PET-OMAD-S+D3(BJ) (machine-learned potential) gives YGa2AlN4 [Pm] a G_VRH of 58.41 GPa and an aggregate Young's modulus Y (VRH) of 156.4 GPa.
PET-OMAD-S (machine-learned potential) predicts that VGe2Sb [R3m, no. 160] has a G_VRH of 24.38 GPa, an aggregate Young's modulus Y (VRH) of 66.33 GPa, a C11 of 112.0 GPa, a C12 of 53.21 GPa, a C13 of 69.88 GPa and a C33 of 102.8 GPa.
PET-OMAD-S (machine-learned potential) predicts that SiGe [P-3m1, no. 164] has a G_VRH of 46.51 GPa, an aggregate Young's modulus Y (VRH) of 115.9 GPa, a C11 of 142.9 GPa, a C12 of 49.41 GPa, a C13 of 33.57 GPa and a C33 of 165.6 GPa.
MACE-MPA-0 (machine-learned potential) predicts that Nowotny–Juza ZnLiN has a G_VRH of 80.70 GPa, an aggregate Young's modulus Y (VRH) of 198.0 GPa, a C11 of 256.6 GPa, a C12 of 52.86 GPa, a C44 of 69.02 GPa and a Voigt-Reuss-Hill Poisson ratio ν_VRH of 0.227.
SevenNet-0 (machine-learned potential) predicts that Zn4CuO5 [I-4m2, no. 119] has a G_VRH of 29.82 GPa, an aggregate Young's modulus Y (VRH) of 83.15 GPa, a C11 of 189.2 GPa, a C12 of 84.08 GPa, a C13 of 122.0 GPa and a C33 of 143.8 GPa.
MACE-MPA-0 (machine-learned potential) predicts that AgCuO4 [Imma] has a G_VRH of 7.19 GPa, an aggregate Young's modulus Y (VRH) of 20.18 GPa, a Voigt-Reuss-Hill Poisson ratio ν_VRH of 0.402, a longitudinal sound speed in the polycrystalline material of 3.104 km/s, a transverse wave speed cT in a polycrystalline solid of 1.255 km/s and a Debye temperature ΘD from the average sound velocity of 174.4 K.
PET-MAD-S 1.6+D3(BJ) (machine-learned potential) predicts that InSbSe2Te [R3m, no. 160] has a G_VRH of 16.70 GPa, an aggregate Young's modulus Y (VRH) of 43.61 GPa, a C11 of 76.20 GPa, a C12 of 34.77 GPa, a C13 of 21.43 GPa and a C33 of 45.28 GPa.
PET-OMat-S (machine-learned potential) gives GeSnO2 [P4mm, no. 99] a G_VRH of 32.06 GPa, an aggregate Young's modulus Y (VRH) of 74.10 GPa, a C11 of 95.82 GPa, a C12 of 79.23 GPa, a C13 of -1.13 GPa and a C33 of 43.46 GPa.
Measurements on SnO2 (P42/mnm) find a shear modulus of 101.8 GPa (single crystal, average of measured elastic constants) and a Young's modulus of 263 GPa (298 K). PET-OMAD-S (machine-learned potential) gives anatase-type SnO2 a G_VRH of 44.65 GPa, an aggregate Young's modulus Y (VRH) of 121.9 GPa, a C11 of 286.9 GPa, a C12 of 72.41 GPa, a C13 of 113.8 GPa and a C33 of 195.3 GPa.
SevenNet-l3i5 (machine-learned potential) predicts that Ta2AlScO8 [P2, no. 3] has a G_VRH of 76.58 GPa, an aggregate Young's modulus Y (VRH) of 202.8 GPa, a Voigt-Reuss-Hill Poisson ratio ν_VRH of 0.324, a longitudinal sound speed in the polycrystalline material of 6.502 km/s, a transverse wave speed cT in a polycrystalline solid of 3.315 km/s and a Debye temperature ΘD from the average sound velocity of 494.9 K.
PET-OMat-S (machine-learned potential) predicts that Ni3Ag3Sn2 [Pmm2] has a G_VRH of 24.87 GPa, an aggregate Young's modulus Y (VRH) of 69.03 GPa, a Voigt-Reuss-Hill Poisson ratio ν_VRH of 0.388, a longitudinal sound speed in the polycrystalline material of 3.781 km/s, a transverse wave speed cT in a polycrystalline solid of 1.618 km/s and a Debye temperature ΘD from the average sound velocity of 215.6 K.
DFT (PBE) gives YF3 [Pm-3m, no. 221] a G_VRH of 29.29 GPa, an aggregate Young's modulus Y (VRH) of 77.52 GPa, a C11 of 192.7 GPa, a C12 of 13.50 GPa and a C44 of 10.60 GPa.
SevenNet-0 (machine-learned potential) gives CsH [Pm-3m] a G_VRH of 6.25 GPa, an aggregate Young's modulus Y (VRH) of 17.03 GPa, a C11 of 47.38 GPa, a C12 of 7.35 GPa, a C44 of 2.08 GPa and a Voigt-Reuss-Hill Poisson ratio ν_VRH of 0.363.
MACE-MPA-0 (machine-learned potential) predicts that VSnS4 [Imma] has a G_VRH of 23.82 GPa and an aggregate Young's modulus Y (VRH) of 59.80 GPa.
MACE-MPA-0 (machine-learned potential) predicts that Ni3Co3Fe2 [Pmc21, no. 26] has a G_VRH of 87.99 GPa, an aggregate Young's modulus Y (VRH) of 227.4 GPa, a Voigt-Reuss-Hill Poisson ratio ν_VRH of 0.292, a longitudinal sound speed in the polycrystalline material of 5.911 km/s, a transverse wave speed cT in a polycrystalline solid of 3.201 km/s and a Debye temperature ΘD from the average sound velocity of 474.9 K.
PET-MAD-S 1.6 (machine-learned potential) predicts that Ta2W2MoN5 [P3m1] has a G_VRH of 119.7 GPa, an aggregate Young's modulus Y (VRH) of 315.4 GPa, a C11 of 484.1 GPa, a C12 of 187.9 GPa, a C13 of 171.6 GPa and a C33 of 564.3 GPa.
DFT (PBE) gives spinel Co2MgO4 (initial structure: Fd-3m) a G_VRH of 72.96 GPa, an aggregate Young's modulus Y (VRH) of 194.3 GPa, an energy per atom referenced to the Pmmn structure of -70.03 meV atom⁻¹, a Voigt-Reuss-Hill Poisson ratio ν_VRH of 0.332 and a longitudinal sound speed in the polycrystalline material of 7.591 km/s.
In experiments on InN (P63mc), the C12 is 104 GPa (wurtzite, 300 K). In experiments on InN (P63mc), the C11 is 225 GPa (film, grazing-incidence inelastic x-ray scattering), the C13 is 108 GPa (film, grazing-incidence inelastic x-ray scattering) and the C33 is 265 GPa (film, grazing-incidence inelastic x-ray scattering). r2SCAN meta-GGA predicts that InN has a G_VRH of 56.42 GPa, an aggregate Young's modulus Y (VRH) of 149.2 GPa, a C11 of 223.1 GPa, a C12 of 110.6 GPa, a C13 of 91.44 GPa and a C33 of 227.5 GPa.
SevenNet-l3i5 (machine-learned potential) gives ZnPtSr [Ima2, no. 46] a G_VRH of 16.82 GPa, an aggregate Young's modulus Y (VRH) of 46.24 GPa, a Voigt-Reuss-Hill Poisson ratio ν_VRH of 0.375, a longitudinal sound speed in the polycrystalline material of 3.140 km/s, a transverse wave speed cT in a polycrystalline solid of 1.405 km/s and a Debye temperature ΘD from the average sound velocity of 166.9 K.
PET-OMat-S (machine-learned potential) gives AlTi4CuSe8 [F-43m, no. 216] a G_VRH of 30.78 GPa, an aggregate Young's modulus Y (VRH) of 80.79 GPa, a C11 of 106.1 GPa, a C12 of 54.52 GPa and a C44 of 34.66 GPa.
In the lab, InCuTe2 (chalcopyrite, I-42d) shows a Young's modulus of 64 GPa (ultrasound). PET-OMAD-S (machine-learned potential) predicts that InCuTe2 [P4/mmm, no. 123] has a G_VRH of 23.53 GPa, an aggregate Young's modulus Y (VRH) of 62.48 GPa and an energy per atom referenced to the P3m1 structure of 146.2 meV atom⁻¹.
SevenNet-l3i5 (machine-learned potential) predicts that GaInY3N5 [R3m, no. 160] has a G_VRH of 67.64 GPa, an aggregate Young's modulus Y (VRH) of 180.4 GPa, a C11 of 288.0 GPa, a C12 of 155.3 GPa, a C13 of 108.2 GPa and a C33 of 304.9 GPa.
SevenNet-l3i5 (machine-learned potential) gives Al4GaInN6 [Cm, no. 8] a G_VRH of 93.99 GPa, an aggregate Young's modulus Y (VRH) of 239.6 GPa, a Voigt-Reuss-Hill Poisson ratio ν_VRH of 0.275, a calculated Vickers hardness (empirical relation) of 14.19 GPa, a longitudinal sound speed in the polycrystalline material of 8.214 km/s and a transverse wave speed cT in a polycrystalline solid of 4.578 km/s.
MACE-MPA-0 (machine-learned potential) gives CrAu2ScO4 [P-3m1, no. 164] a G_VRH of 46.33 GPa, an aggregate Young's modulus Y (VRH) of 124.1 GPa, a C11 of 181.5 GPa, a C12 of 80.10 GPa, a C13 of 90.21 GPa and a C33 of 316.7 GPa.